## NaLi2Se8S [#44]
DFT (r2SCAN) results
remark: doubtful: the cell and its end members may not have kept one structure
energy of mixing from NaLi2Se9 and NaLi2S9 in the Imm2 structure: 16.23 meV/atom

## 3R-molybdenum diselenide [#160]
DD-RSH-CAM results
calculated smallest direct gap: 2.027 eV
expt.: MoSe2 (P63/mmc): smallest direct gap = 1.54 eV (spectroscopic ellipsometry)

## Ba2TiSnO6 [#225]
DFT (r2SCAN) results
volume: 13 Å³/atom

## rock salt gallium(II) telluride, uniaxial strain ∥ [111]: -3%, transverse dimensions constant
DFT-PBEsol results
density of states within about 0.2 eV of the Fermi level: 0.377 states/eV per atom
mean Fermi velocity: 11.95 10⁵ m/s
energy relative to the unstrained cell: 5.388 meV/atom
uniaxial stress, positive in tension: -2.516 GPa

## Hf3S4Te2 [#156]
HSE06+D3(BJ) results
elastic constant C33: 56.24 GPa
elastic constant C44: 16.63 GPa
Poisson's ratio (Hill average): 0.209

## lead(II) telluride [#194], +2.4% biaxial strain parallel to (11-20), zero out-of-plane strain
revTPSS results
energy relative to the unstrained cell: 11.50 meV/atom
mean in-plane stress, positive in tension: 2.123 GPa

## Ba2YO4 [#139]
DFT (LDA) results
volume: 17 Å³/atom

## CdZn3SSe3 [#8]
hybrid DFT (HSE06) results
formation energy: -0.9 eV/atom

## ZrNbV2Ge2 [#99]
DFT (r2SCAN) results
lattice constant a: 3.648 Å
lattice constant c: 7.234 Å
density: 7.438 g/cm³
mean distance to the nearest neighbour: 2.619 Å

## CaZr2Pt2 [I4/mmm]
DFT (LDA) results
formation energy: -0.8 eV/atom

## V3MoSi2Ge2 [Pmm2]
PET-OMAD-S (machine-learned potential) results
formation energy: -0.3 eV/atom

## KTlAgTaSe4 [#23]
DFT-PBEsol results
hole mass (harmonic mean over directions): 0.800 m_e

## Pd2AgCu3 [#123]
DFT-PBEsol results
lowest optical phonon at the zone centre (negative if imaginary): 106.4 cm⁻¹

## BaCuAlSi2 [#119]
SevenNet-l3i5 (machine-learned potential) results
shear modulus (Hill average): 27.07 GPa
Young's modulus (Hill average): 72.25 GPa
elastic constant C11: 102.4 GPa
elastic constant C12: 52.29 GPa
elastic constant C13: 60.40 GPa
elastic constant C33: 105.4 GPa

## SrSbBiO6 [#149]
SevenNet-0 (machine-learned potential) results
volume: 16 Å³/atom

## RhSn2 [#225]
vdW-DF-cx results
density of states within about 0.2 eV of the Fermi level: 0.393 states/eV per atom
mean Fermi velocity: 8.345 10⁵ m/s

## BaZrAs2 [#194]
PET-OMat-S (machine-learned potential) results
volume: 27 Å³/atom

## Sr2MgAlIn2 [P1]
vdW-DF3-opt2 results
density of states within about 0.4 eV of the Fermi level: 0.458 states/eV per atom

## CuPt-type PdAg
revTPSS results
density of states within about 0.2 eV of the Fermi level: 0.479 states/eV per atom
mean Fermi velocity: 6.558 10⁵ m/s
Drude plasma energy (mean over directions): 6.284 eV
Drude plasma energy (in the basal plane): 6.518 eV
Drude plasma energy (along c): 5.786 eV
resistivity times mean free path, ρλ (mean over directions): 9.189 10⁻¹⁶ Ω m²

## SnCd4Se4Te [#160], using the SnGe4Se4Te cell parameters
hybrid DFT (HSE06) results
density of states within about 0.2 eV of the Fermi level: 0.113 states/eV per atom

## CsLaSe2 [#166]
PET-OMAD-S (machine-learned potential) results
bulk modulus: 32 GPa

## FeNi4 [#71], +1.5% (100) biaxial strain
DFT-PBEsol results
lowest optical phonon at the zone centre (negative if imaginary): 117.8 cm⁻¹

## Ta5V [#123]
SevenNet-l3i5 (machine-learned potential) results
shear modulus (Hill average): 23.55 GPa
Young's modulus (Hill average): 67.79 GPa
elastic constant C11: 227.8 GPa
elastic constant C12: 165.3 GPa
elastic constant C13: 160.3 GPa
elastic constant C33: 255.8 GPa

## CaSc2HfO6 [R-3]
MACE-MPA-0 (machine-learned potential) results
volume: 14 Å³/atom

## HfTa2Pt2S10 [#12]
rVV10 results
volume: 21 Å³/atom

## FrRb2TaO4 [#121], +2% (001) biaxial strain
DFT (r2SCAN) results
strain normal to the (001) plane: -2.219 %

## Ga5AlP4As2 [#25]
DFT-PBEsol results
formation energy: -0.4 eV/atom

## ZnIn2SnO6 [#146], -2.4% uniaxial strain parallel to [0001]
PBEsol+D3(BJ) results
calculated band gap: 1.2 eV

## Pb2CrSbO6 [C2/m]
PET-OMat-S (machine-learned potential) results
bulk modulus: 148 GPa

## Th2NAsO [#156], +1% (0001) biaxial strain
DFT (r2SCAN) results
lowest optical phonon at the zone centre (negative if imaginary): 89.51 cm⁻¹
mean electronic relative permittivity: 8.544
long-wavelength refractive index (mean over directions): 2.923

## Co2SbAsSe2 [#4]
DFT (r2SCAN) results
hole mass (harmonic mean over directions): 0.443 m_e

## scheelite lutetium orthovanadate, +1.2% (110) biaxial strain
DFT (r2SCAN) results
static dielectric constant: 16